{"compound": "Ti2N2O", "space_group": "C2/m, #12", "system": "using the Hf2N2O cell parameters", "method": "PBEsol", "lowest optical phonon at the zone centre (negative if imaginary) [cm⁻¹]": -211.5}
{"compound": "CuPt-ordered GaAlAs2", "space_group": "R3m", "method": "PBEsol", "lowest optical phonon at the zone centre (negative if imaginary) [cm⁻¹]": 63.08, "mean lattice thermal conductivity at 300 K [W/(m K)]": 34.88, "lattice thermal conductivity across the c axis at 300 K [W/(m K)]": 36.26, "lattice thermal conductivity along the c axis at 300 K [W/(m K)]": 32.11, "mean lattice thermal conductivity at 300 K with a single isotope of each element [W/(m K)]": 35.33, "lab value": "Al0.5Ga0.5As (alloy, F-43m): thermal conductivity 11 W/(m K) (alloy)"}
{"compound": "Bi2Te2O7", "space_group": "C2/m", "system": "+2% uniaxial strain along [100], other dimensions held", "method": "r2SCAN", "lowest optical phonon at the zone centre (negative if imaginary) [cm⁻¹]": -55.41, "mean electronic relative permittivity": 4.668, "long-wavelength refractive index (mean over directions)": 2.160}
{"compound": "AuGeAs", "space_group": "P3m1", "method": "PET-OMAD-S (machine-learned potential)", "lowest optical phonon at the zone centre (negative if imaginary) [cm⁻¹]": 111.3}
{"compound": "δ′-dititanium nitride", "space_group": "I41/amd, #141", "system": "(001) biaxial strain, ε = +1%", "method": "PET-OMat-S (machine-learned potential)", "lowest optical phonon at the zone centre (negative if imaginary) [cm⁻¹]": 201.3}
{"compound": "Al2PAsO8", "space_group": "Cmmm, #65", "method": "LDA", "lowest optical phonon at the zone centre (negative if imaginary) [cm⁻¹]": 182.4}
{"compound": "Na2Pb2S3", "space_group": "C2/m, #12", "method": "PBEsol", "lowest optical phonon at the zone centre (negative if imaginary) [cm⁻¹]": 44.99, "mean electronic relative permittivity": 6.754, "long-wavelength refractive index (mean over directions)": 2.599}
{"compound": "ordered Mg0.125Cd0.875S0.125Se0.875", "space_group": "P3m1, #156", "system": "(0001) biaxial strain, ε = -1.5%", "method": "r2SCAN", "lowest optical phonon at the zone centre (negative if imaginary) [cm⁻¹]": 17.04}
{"compound": "In4BiSb2Se", "space_group": "I-42m, #121", "system": "(100) biaxial strain, ε = -1%", "method": "PET-OMAD-S (machine-learned potential)", "lowest optical phonon at the zone centre (negative if imaginary) [cm⁻¹]": 37.02}
{"compound": "HfNbMo", "space_group": "Imma, #74", "method": "SevenNet-0 (machine-learned potential)", "lowest optical phonon at the zone centre (negative if imaginary) [cm⁻¹]": 22.58}
{"compound": "SrMgAl3", "space_group": "I-4m2, #119", "method": "PBEsol", "lowest optical phonon at the zone centre (negative if imaginary) [cm⁻¹]": 115.8, "resistivity from phonons at 300 K (in the basal plane) [μΩ cm]": 11.96, "resistivity from phonons at 300 K (along c) [μΩ cm]": 32.23, "electron-phonon coupling constant λ": 0.234, "electrons' mean free path at 300 K [nm]": 15.79}
{"compound": "KBeN", "space_group": "Cmce, #64", "method": "PBEsol", "lowest optical phonon at the zone centre (negative if imaginary) [cm⁻¹]": 80.99, "mean electronic relative permittivity": 4.503, "mean lattice thermal conductivity at 300 K [W/(m K)]": 7.930, "mean lattice thermal conductivity at 300 K with a single isotope of each element [W/(m K)]": 7.985, "long-wavelength refractive index (mean over directions)": 2.122}
{"compound": "β-Si3N4", "space_group": "P63/m", "method": "r2SCAN", "lowest optical phonon at the zone centre (negative if imaginary) [cm⁻¹]": 185.0, "mean lattice thermal conductivity at 300 K [W/(m K)]": 196.4, "lattice thermal conductivity across the c axis at 300 K [W/(m K)]": 134.3, "lattice thermal conductivity along the c axis at 300 K [W/(m K)]": 320.5, "mean lattice thermal conductivity at 300 K with a single isotope of each element [W/(m K)]": 206.7, "lab value": "thermal conductivity 30 W/(m K) (ceramic, hot-pressed with sintering aids), thermal conductivity 69 W/(m K) (in the basal plane, 300 K), thermal conductivity 180 W/(m K) (along c, 300 K)"}
{"compound": "Cs5H3F2", "space_group": "C2/m, #12", "system": "+2.4% biaxial strain parallel to (001), zero out-of-plane strain", "method": "r2SCAN", "lowest optical phonon at the zone centre (negative if imaginary) [cm⁻¹]": 31.41, "mean electronic relative permittivity": 2.580, "long-wavelength refractive index (mean over directions)": 1.606}
{"compound": "CaAg2GeS4", "space_group": "I222, #23", "system": "uniaxial strain ε = +1.5% along [100]", "method": "SevenNet-0 (machine-learned potential)", "lowest optical phonon at the zone centre (negative if imaginary) [cm⁻¹]": 46.81}
{"compound": "ZnBiBr", "space_group": "Cmcm, #63", "method": "LDA", "lowest optical phonon at the zone centre (negative if imaginary) [cm⁻¹]": 15.16}